Within PBEsol, ordered Ba$_{0.25}$Sr$_{0.75}$F$_{2}$ (C2/m, no. 12) is found to have a bulk modulus K of 70 GPa.

A (100) slab of Al4 Pt1 Zn1 (about 9 Å thick) was studied in RPBE, where its near-Fermi-level density of states (DOS, window half-width ≈ 0.2 eV) equals 0.406 states/eV per atom.

$\mathrm{Nb_{Si}}$ in rutile-type silica (1 in 8) was studied in mBJ, where its net μ$_{spin}$ per cell equals 1 μ_B and its largest on-site spin moment equals 0.847 μ_B.

Within RPBE, ordered MgS$_{0.25}$Se$_{0.25}$Te$_{0.5}$ (Pm, no. 6) is found to have a computed bandgap energy of 2.34 eV.

Within PET-OMat-S (machine-learned potential), neutral $\mathrm{V_{Br}}$ in Br1 Cs4 P1 (R$\bar{3}$m, no. 166) (24-atom cell, from the pure elements) is found to have a defect formation energy of 3.86 eV.

Within PBE0@PBE, a (111)-oriented surface of diamond (carbon) (6.2 Å film, hydrogen-capped) is found to have a conduction band minimum below the vacuum level of 0.45 eV.

Neutral $\mathrm{V_{Hf}}$ (site 2 of 2) in ordered Hf$_{0.75}$Zr$_{0.25}$O$_{2}$ (P$\bar{4}$2m, no. 111) (24-atom cell, from the pure elements) was studied in SCAN (remark: doubtful: it includes the strain energy of another functional's geometry), where its defect formation energy equals 16.82 eV.

Within PBE+D4, neutral $\mathrm{V_{Se}}$ in selenium (P3$_{1}$21, no. 152) (27-atom cell, from the pure elements) (remark: doubtful: it includes the strain energy of another functional's geometry) is found to have a defect formation energy of 1.30 eV.

Within revPBE, a (001) slab of iron monosilicide (about 9 Å thick, with Pd for the outermost Fe) (remark: doubtful) is found to have a conduction band minimum below the vacuum level of 4.32 eV.

Within PBEsol, $\mathrm{Br_{Te}}$ in NaCl-type lanthanum monotelluride (1 in 16) is found to have a near-Fermi-level density of states (DOS, window half-width ≈ 0.4 eV) of 0.680 states/eV per atom.

Within PBE, a (11$\bar{2}$0)-oriented surface of NiAs-type IrSn (P6$_{3}$/mmc, no. 194) (6.1 Å film) is found to have an E$_{surf}$ of 1.40 J/m².

A (11$\bar{2}$0)-oriented surface of bismuth-I (4.5 Å film) was studied in LDA, where its E$_{vac}$ − E$_{F}$ equals 4.07 eV. As measured, Bi (α-As type, R-3m) has a work function of 4.3 eV.

The (11-20) surface of Al2PAs (R3m) (9.9 Å film) was studied in PBEsol, where its computed bandgap energy equals 0.76 eV.

$\mathrm{Ge_{Sb}}$ (next to 1 Cu and 3 Mg) in Cu1 Mg1 Sb2 Sr1 (P3m1, no. 156) (1 in 12) was studied in PBE, where its near-Fermi-level density of states (DOS, window half-width ≈ 0.4 eV) equals 0.463 states/eV per atom.

A (010)-oriented surface of Ge2 Si2 W1 Zr1 (Amm2, no. 38) (4.8 Å film) was studied in PET-OMAD-S (machine-learned potential), where its E$_{surf}$ equals 1.38 J/m².

Within PBEsol, ordered Cd$_{0.5}$Mg$_{0.5}$Se$_{0.375}$Te$_{0.625}$ (Pm, no. 6) is found to have a cell volume per atom of 31.2 Å³/atom.

A (10$\bar{1}$0)-oriented surface of NiAs-type chromium monotelluride (7.0 Å film) was studied in r²SCAN, where its near-Fermi-level density of states (DOS, window half-width ≈ 0.2 eV) equals 0.198 states/eV per atom, its degree of spin polarisation around E$_{F}$ equals 99.17 % and its largest on-site spin moment equals 3.921 μ_B.

$\mathrm{Si_{As}}$ in lithium hexafluoroarsenate (R$\bar{3}$, no. 148) (1 in 4) was studied in LDA (remark: doubtful: it includes the strain energy of another functional's geometry), where its substitution energy equals -2.27 eV.

Within PBE+D3(BJ), neutral $\mathrm{Cu_{i}}$ in S4 V1 W1 (P$\bar{6}$m2, no. 187) (24-atom cell, from the pure elements) is found to have a defect formation energy of -0.01 eV.

ordered Mg$_{0.25}$Zn$_{0.75}$SiN$_{2}$ (P1, no. 1) was studied in HSE06@PBE, where its computed bandgap energy equals 4.96 eV.

Within PBEsol, a (001) film of FeB (about 7 Å thick) is found to have a computed bandgap energy of 0.00 eV.

The (001) surface of RuO2 (P42/mnm) (10.8 Å film) was studied in rev-vdW-DF2 (remark: doubtful: it includes the strain energy of another functional's geometry), where its E$_{surf}$ equals 2.09 J/m².

Within PBEsol, a (110)-oriented surface of β-magnesium silicide (11.2 Å film) (remark: doubtful: it includes the strain energy of another functional's geometry) is found to have an E$_{surf}$ of 0.90 J/m².

A (100)-oriented surface of ordered Mg$_{0.5}$Zn$_{0.5}$O (Pmn2$_{1}$, no. 31) (9.9 Å film) was studied in LDA, where its ionization potential (IP) equals 6.12 eV.

CoIr3 (Pm-3m) was studied in PBE, where its formation energy equals 0.06 eV/atom.

$\mathrm{In_{Si}}$ in Hf1 Pt1 Si1 (Pnma, no. 62) (1 in 8) was studied in RPBE (remark: doubtful: it includes the strain energy of another functional's geometry), where its substitution energy equals 2.43 eV.

Within PBE, HfTiSn2S8 (C2/m) is found to have a lattice parameter a of 12.57 Å, a b lattice parameter of 7.438 Å and a c-axis length of 7.164 Å.

Within HSE06, a sheet of ScBiSSeTe is found to have a computed bandgap energy of 1.26 eV.

Within HSE06, an ultrathin sheet of alpha-vanadium(V) oxide (1 layer) is found to have a computed bandgap energy of 3.58 eV. In experiments on bulk V2O5 (orthorhombic alpha-V2O5, Pmmn), the optical gap is 2.47 eV (powder, UV-Vis absorption).

Within PBE, a (11$\bar{2}$0)-oriented surface of zincite (zinc oxide) (8.2 Å film) is found to have an average nearest-neighbour interatomic distance of 1.947 Å, a film thickness measured between the outermost atomic centers of 6.591 Å and a shortest interatomic distance of 1.886 Å.

Within r²SCAN, $\mathrm{B_{C}}$ (next to 6 Zr) in ordered Zr$_{0.75}$Ti$_{0.25}$C (Pm$\bar{3}$m, no. 221) (1 in 16) is found to have a substitution energy of 1.58 eV.

Within PBE+D3(BJ), $\mathrm{S_{P}}$ in Cd2 I1 P1 (R3m, no. 160) (1 in 7) is found to have a lattice parameter a of 4.376 Å, a c-axis length of 22.71 Å, an average distance from the dopant site to its 4 nearest neighbors of 2.592 Å and a ΔV/V (per-atom volumes) of 0.830 %.